Crystal; Symmetry; Case; Functional; Result; measured
Na₂MnSnS₄; #82; (001) biaxial strain, ε = +3%; PET-OMat-S (machine-learned potential); "max. Γ phonon freq. (computed cell) 337.4 cm⁻¹; energy relative to the unstrained structure 3.334 meV/atom; average in-plane normal stress (+ tensile, − compressive) 0.708 GPa"; -
KGaO₂; #194; -; r2SCAN+D3(BJ)-ATM; average volume per atom 11.9 A^3/atom; KGaO2 (Pbca): volume 15.07 Å³/atom (diffraction)
MoIr3; P63/mmc; +2.4% biaxial strain in the (11-20) plane, other dimensions held; PET-MAD-S 1.6 (machine-learned potential); frequency of the lowest Γ-point optical mode (negative values denote imaginary frequencies) 81.94 cm⁻¹; -
Nb₅Pt₃; #65; -; HSE06; density of states N(E) averaged over approximately EF ± 0.2 eV 0.582 states/eV per atom; -